DFT (r2SCAN) predicts that vacancy-ordered double perovskite cesium hexachlorostannate (Fm3̄m, no. 225) has a volume of 31.8 Å^3/atom. Experiment gives Cs2SnCl6 (Fm-3m) a volume of 30.97 Å³/atom (diffraction).

DFT (r2SCAN) gives Cu₂CdGeS₂Se₂ (C2, no. 5) a volume of 21.4 Å^3/atom.

r2SCAN+rVV10 gives CrIBr₂ (C2, no. 5) (FM) a total magnetic moment per atom of 0.75 Bohr magnetons per atom.

WC gives HgSnZnSe3 (P3m1) an electronic DOS in a window of about ±0.2 eV centered on the Fermi energy of 0.215 states/eV per atom.

PET-OMat-S+D3(BJ) (machine-learned potential) predicts that LiNbRuGe (F4̄3m, no. 216) (same cell size and shape as LiNbRuSi) has a bulk elastic modulus of 215 GPa.

DFT (r2SCAN) gives Mg3RuPd2InGe2 (Amm2) a bulk elastic modulus of 105 GPa.

vdW-DF3-opt1 predicts that TiNiAgAl (F4̄3m, no. 216) has a volume of 14.2 Å^3/atom.

DFT (PBEsol) predicts that Y₃Ru₂Sn (P4/mmm, no. 123) has a formation energy of -0.44 eV per atom.

DFT (r2SCAN) gives HfTi₃MoC₅ (R3m, no. 160) a volume of 10.6 Å^3/atom.

DFT-LDA predicts that neon (Im3̄m, no. 229) (+3% biaxial strain parallel to (001)) (remark: doubtful) has a harmonic mean of the directional hole effective masses of 3.806 m₀.

r2SCAN0 gives BaSrAgBi (F-43m) (-2% biaxial strain in the (111) plane) an elastic strain energy of 5.948 meV per atom and a mean biaxial stress (tension positive) of -1.224 GPa.

SevenNet-0 (machine-learned potential) predicts that Zr2OsCo (R-3m) (-1.5% biaxial strain in the (110) plane) (remark: not the ground state) has a volume of 17.1 Å^3/atom.

DFT (PBEsol) gives B3AlP4 (Amm2) a wavenumber of the lowest-lying optical phonon at the Brillouin zone centre (negative if imaginary) of 92.63 cm-1.

r2SCAN+D3(BJ) gives TaSn₃S₈ (P3̄m1, no. 164) a formation energy of -0.72 eV per atom.

WC gives MgAlGaHfO₆ (R3, no. 146) (remark: doubtful: it includes the strain energy of another functional's geometry) a formation energy of -2.81 eV per atom.

HSE03 gives BaMg₂Au₂ (I4/mmm, no. 139) an electronic DOS in a window of about ±0.2 eV centered on the Fermi energy of 0.405 states/eV per atom.